First-principles data

optPBE-vdW gives rhombohedral LiCa2AgCl6 (R3, No. 146) (-1% biaxial strain in the (0001) plane) a mean atomic volume of 25 Å³ per atom.
SCAN gives cubic W3Ge (Pm-3n, No. 223) a mean atomic volume of 15 Å³ per atom.
PET-OMat-S (machine-learned potential) gives rhombohedral Mg2Hg2ZnS5 (R3m, No. 160) a mean atomic volume of 24 Å³ per atom.
vdW-DF3-opt2 predicts that CrMo3C2N2 (P-6m2) has a mean atomic volume of 10 Å³ per atom.
GFN1-xTB (tight binding) predicts that orthorhombic B6NP5 (Pmm2, No. 25) (+3% biaxial strain in the (001) plane) has a mean atomic volume of 11 Å³ per atom.
CHGNet 0.3.0 (machine-learned potential) predicts that trigonal Pb3MnBi2O9 (P-3m1, No. 164) has a mean atomic volume of 15 Å³ per atom.
r²SCAN predicts that K2Ag3Br5 (C2/m) has a mean atomic volume of 29 Å³ per atom.
WC gives tetragonal CuCoAl2 (P4/mmm, No. 123) a mean atomic volume of 12 Å³ per atom.
r²SCAN predicts that hexagonal Mg2Sc2O5 (P63/mmc, No. 194) has a mean atomic volume of 12 Å³ per atom.
Stillinger-Weber (force field) gives Cd2HgS3 (P3m1) a mean atomic volume of 25 Å³ per atom.
r²SCAN gives cubic LiHfRhGe (F-43m, No. 216) a mean atomic volume of 15 Å³ per atom.
PET-OMat-S (machine-learned potential) predicts that tetragonal PtCo3Al4 (P4/mmm, No. 123) has a mean atomic volume of 12 Å³ per atom.
HSE predicts that WGa8 (I4/mmm) has a mean atomic volume of 17 Å³ per atom.
SevenNet-l3i5 (machine-learned potential) predicts that ZrNi2Sn (P63/mmc) has a mean atomic volume of 16 Å³ per atom. Experimentally, ZrNi2Sn (Fm-3m) has a volume of 15.45 Å³/atom (diffraction).
r²SCAN gives WAs (Cmcm) (-3% biaxial strain in the (001) plane) a mean atomic volume of 15 Å³ per atom.
MACE-MPA-0 (machine-learned potential) gives BaPdZn3 (Pm-3m) (at 6 GPa) a mean atomic volume of 22 Å³ per atom.